Simulation summary

Sn2HfSiO6 (space group R3); HSE06 hybrid DFT; computed Eg (direct) 4.210 eV
InGaAl2N4 (space group I-42m), +2.4% biaxial strain in the (001) plane; evGW0@r2SCAN; computed Eg (direct) 3.288 eV
tetragonal MgGa₂SiP₄ (space group I-42m); r2SCAN+D3(BJ)-ATM; computed Eg (direct) 1.798 eV
stannite Cu₂ZnGeS₄ (space group I-42m), (001)-plane biaxial strain: -1.5%, cell clamped out of plane; HSE06 hybrid DFT; computed Eg (direct) 1.829 eV; ΔE vs. the undeformed cell 4.714 meV per atom; average in-plane normal stress (+ tensile, − compressive) -2.755 GPa; vs lab value: unstrained Cu2ZnGeS4 (stannite, I-42m): band gap = 2.25 eV (300 K, direct)
tetragonal Ga₂AlNP₂ (space group I-4m2), uniaxial [001] strain of +3%; r2SCAN meta-GGA; computed Eg (direct) 0.815 eV
hexagonal BaGaBO₃F₂ (space group P6₃/m), fixed BaAlBO₃F₂ cell; DFT (PBEsol); computed Eg (direct) 5.643 eV
CaWO4 (space group P2/c), -0.8% biaxial strain in the (100) plane; DD-RSH-CAM; computed Eg (direct) 6.699 eV
cubic ordered Hg₀.₂₅Cd₀.₇₅Se (space group P-43m); DD-r2SCANH+SOC; computed Eg (direct) 1.097 eV
tetragonal ordered Ga₀.₅Al₀.₅P₀.₅Sb₀.₅ (space group P-4m2), pressurized to 6 GPa; HSE06 hybrid DFT; computed Eg (direct) 1.034 eV
Cs2Ag2SeTe (space group P4mm), on the lattice of Cs2Na2SeTe; DFT (PBEsol); computed Eg (direct) 0.809 eV
Ag2CdSiSSe3 (space group Cm); DFT (PBEsol); computed Eg (direct) 0.495 eV
triclinic Ge₄RuP₄ (space group P1); TPSS; computed Eg (direct) 1.304 eV
alpha-AgGaO₂, +4.5% [11-20]/[0001] shear strain; DD-PBE0; computed Eg (direct) 3.520 eV; vs lab value: unstrained AgGaO2 (Pna21): band gap = 2.2 eV (powder)
tetragonal Al₃BN₂P₂ (space group P-4m2), pressurized to 8 GPa; HSE06 hybrid DFT; computed Eg (direct) 1.152 eV
monoclinic ordered Cd₀.₂₅Hg₀.₅Zn₀.₂₅S (space group Cm), uniaxial [100] strain of -1%; HSE06 hybrid DFT; computed Eg (direct) 1.345 eV; ΔE vs. the undeformed cell 0.580 meV per atom; σ_uniaxial (tensile > 0) -0.762 GPa
w-BN (space group P6₃mc), uniaxial [1-100] strain of +2.4%; LMBJ; computed Eg (direct) 9.146 eV; vs lab value: BN (hexagonal (h-BN), P63/mmc): smallest direct gap = 6.45 eV (film, doped, 300 K, photocurrent excitation spectroscopy)